DFT results

When In2ZrN2S2 in P-6m2 (at 4 GPa) is calculated with PBE, the length of lattice vector a is 3.541 Å, the unit-cell parameter c is 11.30 Å, the calculated density is 5.586 g/cm³, the mean nearest-neighbour distance is 2.398 Å, the distance from zirconium to the closest atom in its first coordination shell is 2.045 Å and the first-shell Zr bond distance (max.) is 2.045 Å.
When Ca2SbPO6 in Fm-3m (external pressure of 4 GPa) is calculated with PBE, the length of lattice vector a is 7.800 Å, the calculated density is 4.602 g/cm³, the mean nearest-neighbour distance is 1.976 Å, the distance from antimony to the closest atom in its first coordination shell is 2.179 Å, the first-shell Sb bond distance (max.) is 2.179 Å and the volumetric change is -2.425 %.
When B2 AlRu (biaxial ε∥ = -0.5%, (111) plane) is calculated with PBEsol, the length of lattice vector a is 2.970 Å, the calculated density is 8.118 g/cm³, the mean nearest-neighbour distance is 2.567 Å, the distance from ruthenium to the closest atom in its first coordination shell is 2.567 Å, the first-shell Ru bond distance (max.) is 2.586 Å and the (111) out-of-plane strain is 0.333 %. In experiments on unstrained AlRu (Pm-3m), a = 2.992 Å (quoted from Fleischer et al.). In experiments on unstrained AlRu (CsCl type (B2), Pm-3m), the density is 7.87 g/cm³ (theoretical density).
When BiTlCs2Br6 in Fm-3m is calculated with PBE, the length of lattice vector a is 12.10 Å, the calculated density is 4.349 g/cm³, the mean nearest-neighbour distance is 3.187 Å, the distance from bromine to the closest atom in its first coordination shell is 2.877 Å and the first-shell Br bond distance (max.) is 3.171 Å.
We ran PBEsol on NiTi2HfSi4 in Pm (-1.5% [001] uniaxial strain) and found that its length of lattice vector a is 4.970 Å, its unit cell dimension b is 3.856 Å, its unit-cell parameter c is 6.125 Å, its calculated density is 6.434 g/cm³, its mean nearest-neighbour distance is 2.457 Å and its distance from silicon to the closest atom in its first coordination shell is 2.279 Å.
When MoWTe4 in P21/m (biaxial ε∥ = +0.8%, (001) plane) is calculated with PBE+D3(BJ), the length of lattice vector a is 6.351 Å, the unit cell dimension b is 3.510 Å, the unit-cell parameter c is 13.31 Å, the calculated density is 8.864 g/cm³, the mean nearest-neighbour distance is 2.741 Å and the distance from molybdenum to the closest atom in its first coordination shell is 2.703 Å.
We ran PBEsol on TiMoN in Imma (-0.5% uniaxial strain along [010]) and found that its length of lattice vector a is 4.145 Å, its unit cell dimension b is 4.232 Å, its unit-cell parameter c is 8.052 Å, its calculated density is 7.423 g/cm³, its mean nearest-neighbour distance is 2.024 Å and its distance from nitrogen to the closest atom in its first coordination shell is 1.991 Å.
When Sb2B3N5 in R3m (+2% [0001] uniaxial strain) is calculated with PBEsol, the length of lattice vector a is 2.837 Å, the unit-cell parameter c is 41.43 Å, the calculated density is 5.969 g/cm³, the mean nearest-neighbour distance is 1.727 Å, the distance from boron to the closest atom in its first coordination shell is 1.507 Å and the first-shell B bond distance (max.) is 1.715 Å.
When SnMnSe3 in R3 (-1% [0001] uniaxial strain) is calculated with PBE, the length of lattice vector a is 6.789 Å, the unit-cell parameter c is 18.52 Å, the calculated density is 5.533 g/cm³, the mean nearest-neighbour distance is 2.587 Å, the distance from tin to the closest atom in its first coordination shell is 2.795 Å and the first-shell Sn bond distance (max.) is 2.878 Å.
When Ag2In in Cm is calculated with r2SCAN, the length of lattice vector a is 14.46 Å, the unit cell dimension b is 3.152 Å, the unit-cell parameter c is 5.034 Å, the calculated density is 9.608 g/cm³, the mean nearest-neighbour distance is 2.916 Å and the β (conventional cell) is 95.26 degrees.
We ran PBE on SnHf2GeO8 in Immm (biaxial ε∥ = -1.6%, (001) plane) and found that its length of lattice vector a is 6.212 Å, its unit cell dimension b is 6.628 Å, its unit-cell parameter c is 6.818 Å, its calculated density is 8.002 g/cm³, its mean nearest-neighbour distance is 1.972 Å and its distance from tin to the closest atom in its first coordination shell is 2.005 Å.
When W2MoReS8 in Cm is calculated with PBE+D3(BJ), the length of lattice vector a is 24.76 Å, the unit cell dimension b is 3.144 Å, the unit-cell parameter c is 5.454 Å, the calculated density is 7.268 g/cm³, the mean nearest-neighbour distance is 2.396 Å and the β (conventional cell) is 102.7 degrees.